Computed values

At the DFT-r2SCAN level, Al3 Ni1 Sc3 Si2 in P-62m shows a near-Fermi-level density of states (DOS, window half-width ≈ 0.2 eV) of 0.407 states/eV per atom.

According to DFT-PBEsol, a (110) slab of Cu1 Ni1 Sc1 in I4mm (film thickness 4.5 Å) (remark: doubtful) has a near-Fermi-level density of states (DOS, window half-width ≈ 0.2 eV) of 0.637 states/eV per atom.

At the DFT-HSE06 level, a (100) film of Au8 Pd2 Y1 (thickness ≈ 7 Å, indices referred to the ordered cell) (remark: doubtful) shows a near-Fermi-level density of states (DOS, window half-width ≈ 0.2 eV) of 0.302 states/eV per atom.

At the GAM level, a (001) film of In1 Pd1 (around 10 angstroms thick, outermost indium swapped out for aluminum) shows a near-Fermi-level density of states (DOS, window half-width ≈ 0.2 eV) of 0.297 states/eV per atom.

According to r2SCAN+rVV10, a (110) slab of O5 Ru1 W1 in Pmma (film thickness 4.0 Å) has a near-Fermi-level density of states (DOS, window half-width ≈ 0.2 eV) of 0.336 states/eV per atom.

At the rMS-RPBEl level, the (100) surface of CoNi3Al3 in Imm2 (6.6 Å film) (remark: doubtful) shows a near-Fermi-level density of states (DOS, window half-width ≈ 0.2 eV) of 0.722 states/eV per atom.

According to vdW-DF2, a (001) slab of N2 O1 Zr6 in Pnnm (film thickness 19.5 Å) has a near-Fermi-level density of states (DOS, window half-width ≈ 0.2 eV) of 0.720 states/eV per atom.

At the DFT-PBEsol level, a (010) slab of C6 Hf5 Sc1 in C2/m (film thickness 4.9 Å) shows a near-Fermi-level density of states (DOS, window half-width ≈ 0.2 eV) of 0.539 states/eV per atom.

According to HSEsol, the (100) surface of CaCu2As2 in P4/nmm (8.2 Å film) has a near-Fermi-level density of states (DOS, window half-width ≈ 0.2 eV) of 0.374 states/eV per atom.

According to DFT-PBEsol, Ag5 Pd4 in I4/mmm has a near-Fermi-level density of states (DOS, window half-width ≈ 0.2 eV) of 0.434 states/eV per atom, a GH of 50.27 GPa, an isotropic Young's modulus in the Voigt–Reuss–Hill (VRH) scheme of 135.9 GPa, a single-crystal elastic constant C11 of 238.6 GPa, a single-crystal elastic constant C12 of 86.28 GPa and a single-crystal elastic constant C13 of 133.4 GPa.

According to vdW-DF3-opt2, Pt5 Zn1 in P4/mmm has a near-Fermi-level density of states (DOS, window half-width ≈ 0.2 eV) of 1.259 states/eV per atom.

According to HSE12, a (101) slab of Al5 Cu1 Ni4 in P4/mmm (film thickness 8.5 Å) has a near-Fermi-level density of states (DOS, window half-width ≈ 0.2 eV) of 0.329 states/eV per atom.

According to HSE12s, a (001) slab of Ag2 Cu1 In4 in C2/m (film thickness 5.4 Å) has a near-Fermi-level density of states (DOS, window half-width ≈ 0.2 eV) of 0.479 states/eV per atom.

According to vdW-DF-C09, a (010) film of Ir1 Ni1 O4 (thickness ≈ 12 Å, indexed as {110} in the underlying tetragonal cell) has a near-Fermi-level density of states (DOS, window half-width ≈ 0.2 eV) of 0.673 states/eV per atom, a spin polarization ratio near the Fermi energy of -8.86 % and a largest local spin magnetic moment μ_spin of 0.867 μ_B.

According to DFT-HSE06, a (110) slab of Cr1 Pt5 in P4/mmm (film thickness 7.7 Å) has a near-Fermi-level density of states (DOS, window half-width ≈ 0.2 eV) of 0.549 states/eV per atom, a spin polarization ratio near the Fermi energy of 22.36 % and a largest local spin magnetic moment μ_spin of 3.570 μ_B.

At the DFT-HSE06 level, CrB-type NdPt shows a near-Fermi-level density of states (DOS, window half-width ≈ 0.2 eV) of 0.598 states/eV per atom, a spin polarization ratio near the Fermi energy of 11.75 % and a largest local spin magnetic moment μ_spin of 3.052 μ_B. Experimentally, it has an ordered moment of 2.34 μB (polycrystal, for Nd, 4.2 K, neutron diffraction).

At the HISS level, a (010) slab of Co1 Cu3 in C2/m (film thickness 3.7 Å) shows a near-Fermi-level density of states (DOS, window half-width ≈ 0.2 eV) of 0.245 states/eV per atom, a spin polarization ratio near the Fermi energy of 3.58 % and a largest local spin magnetic moment μ_spin of 1.965 μ_B.

At the DFT-PBEsol level, a (010) slab of Ge4 Hf1 Sc1 in Amm2 (film thickness 11.4 Å) shows a near-Fermi-level density of states (DOS, window half-width ≈ 0.2 eV) of 0.479 states/eV per atom.

According to optPBE-vdW, a (100) slab of Ag1 Ga2 Rh2 in P4/mbm (film thickness 3.5 Å) has a near-Fermi-level density of states (DOS, window half-width ≈ 0.2 eV) of 0.449 states/eV per atom.

According to DFT-PBEsol, a (11-20) slab of Au1 Bi1 Mg2 Pd4 in R-3m (film thickness 9.1 Å) has a near-Fermi-level density of states (DOS, window half-width ≈ 0.2 eV) of 0.422 states/eV per atom.

At the BEEF-vdW level, Fe1 Mo1 Ni1 Pt1 in I-4m2 shows a near-Fermi-level density of states (DOS, window half-width ≈ 0.2 eV) of 1.036 states/eV per atom, an average Fermi velocity of 2.653 10⁵ m/s, a spin polarization ratio near the Fermi energy of -28.01 % and a largest local spin magnetic moment μ_spin of 2.246 μ_B.

At the DFT-PBEsol level, Au1 C2 Cu1 V4 in P-6m2 shows a near-Fermi-level density of states (DOS, window half-width ≈ 0.2 eV) of 0.667 states/eV per atom, a GH of 87.81 GPa, an isotropic Young's modulus in the Voigt–Reuss–Hill (VRH) scheme of 230.1 GPa, a single-crystal elastic constant C11 of 351.1 GPa, a single-crystal elastic constant C12 of 135.2 GPa and a single-crystal elastic constant C13 of 135.4 GPa.

According to HISS, a (001) slab of Cu2 V1 in I4/mmm (film thickness 11.3 Å) has a near-Fermi-level density of states (DOS, window half-width ≈ 0.2 eV) of 0.695 states/eV per atom.

At the DFT (LDA) level, the (100) surface of Ag7Al in I4/mmm (10.1 Å film) (remark: doubtful) shows a near-Fermi-level density of states (DOS, window half-width ≈ 0.2 eV) of 0.342 states/eV per atom.